With r²SCAN+SOC, we obtain for LaCu2Ga3 (P6/mmm, No. 191) ((10-10) biaxial strain, ε = -1.6%) a mean atomic volume of 17.0 Å³/atom. With GGA-PBEsol, we obtain for RbTl2InBr4 (P2/m) a mean atomic volume of 36.1 Å³/atom. Calculations on CuAl2AsSe2 (I-4m2, No. 119) with GGA-PBEsol yield a mean atomic volume of 21.9 Å³/atom. Calculations on TiNbZn6 (P4/mmm) with optB86b-vdW yield a mean atomic volume of 14.8 Å³/atom. With r²SCAN, we obtain for Ga2AlP3 (P3m1, No. 156) a mean atomic volume of 20.3 Å³/atom. With GGA-PBEsol, we obtain for Cu2ZnSiS3Te (Cm) a mean atomic volume of 19.4 Å³/atom. With GGA-PBEsol, we obtain for K2SCl4IBr (I4, No. 79) a mean atomic volume of 28.3 Å³/atom. Calculations on BaTi2Ir2 (I4/mmm, No. 139) with r²SCAN yield a mean atomic volume of 21.3 Å³/atom. Calculations on Ni3Sb (P63/mmc) with LDA yield a mean atomic volume of 12.1 Å³/atom. Experimentally, Ni3Sb (Pmmn) has a volume of 13.02 Å³/atom (diffraction). With SCAN+rVV10, we obtain for Ruddlesden-Popper Sr2TiO4 (I4/mmm) a mean atomic volume of 13.5 Å³/atom. As measured, it has a volume of 13.58 Å³/atom (diffraction). With r²SCAN+SOC, we obtain for Mg4IrCu (I422, No. 97) a mean atomic volume of 18.0 Å³/atom. Calculations on W2TiSiC4 (P3m1, No. 156) ((0001) biaxial strain, ε = +2%) with HISS yield a mean atomic volume of 12.2 Å³/atom. With r²SCAN, we obtain for Mg3N2 (magnesium nitride) (P63/mmc, No. 194) ((0001) biaxial strain, ε = +2%) a mean atomic volume of 12.9 Å³/atom. With PET-OMAD-S (machine-learned potential), we obtain for HfZrSnC (P-6m2, No. 187) a mean atomic volume of 17.3 Å³/atom. With HSE12s, we obtain for Hf2Zr4BC3 (C2, No. 5) a mean atomic volume of 15.7 Å³/atom. With r²SCAN, we obtain for In5Al3N8 (Cm) a mean atomic volume of 13.5 Å³/atom. Calculations on Bi2Se2IBr (Pm, No. 6) with LDA yield a mean atomic volume of 31.4 Å³/atom. Calculations on rock-salt lead selenide with HSE yield a mean atomic volume of 29.4 Å³/atom. Measurements on PbSe (Fm-3m) find a volume of 28.67 Å³/atom (298 K, diffraction). With GGA-PBEsol, we obtain for BaCuZnSn (R3m, No. 160) a mean atomic volume of 25.1 Å³/atom. With r²SCAN+SOC, we obtain for SnGe5N8 (F-43m, No. 216) a mean atomic volume of 10.5 Å³/atom. With PET-MAD-S 1.6 (machine-learned potential), we obtain for La3Y3Bi3Te2Se (Cm, No. 8) a mean atomic volume of 31.9 Å³/atom. Calculations on Y2Ag2Se3S (Cm, No. 8) with r²SCAN yield a mean atomic volume of 25.4 Å³/atom. Calculations on CaRuPtSi2 (I-4m2, No. 119) with MS1 yield a mean atomic volume of 16.8 Å³/atom. With PET-OMAD-S (machine-learned potential), we obtain for Ti2S (P-3m1, No. 164) a mean atomic volume of 15.6 Å³/atom. Experimentally, Ti2S (Pnnm) has a volume of 14.72 Å³/atom (diffraction).